crystal, space group, system, theory, atomic volume [Å3/atom], expt.
ZrMo2O8, "P-3m1, No. 164", -, DFT-LDA, 15.1, ZrMo2O8 (C2/c): volume 13.00 Å³/atom (diffraction)
Sn2Te2Se, "Cmc2_1, No. 36", -1.5% axial strain in the [100] direction, GGA-PBEsol, 29.0, -
BaSrAgSb, "F-43m, No. 216", -, GGA-PBEsol, 32.1, -
BaSr2Ti3O9, P-3m1, +1.6% biaxial strain in the (0001) plane, GGA-PBEsol, 12.3, -
Ba2Ag4InSi3, "P-4m2, No. 115", -, GGA-PBEsol, 22.2, -
VPt3Se4Te4, "P3m1, No. 156", FM ordering, r2SCAN+D3(BJ), 23.0, -
Hg3Zn2S5, "I-4m2, No. 119", -0.5% axial strain in the [001] direction, GGA-PBEsol, 22.8, -
Lu2SeO5, "Aem2, No. 39", -, MACE-MPA-0+D3(BJ) (machine-learned potential), 13.4, -
TiPtTe4, P2/m, -, r2SCAN+D3(BJ), 26.8, -
Ba3CaTa4Ir4, I4mm, +1.6% uniaxial strain along [100], PET-OMat-S (machine-learned potential), 27.7, -
CdSn3Se4, "R-3m, No. 166", -, GGA-PBEsol, 25.4, -
In4PAsSb2, "Aem2, No. 39", -, PET-OMAD-S (machine-learned potential), 30.4, -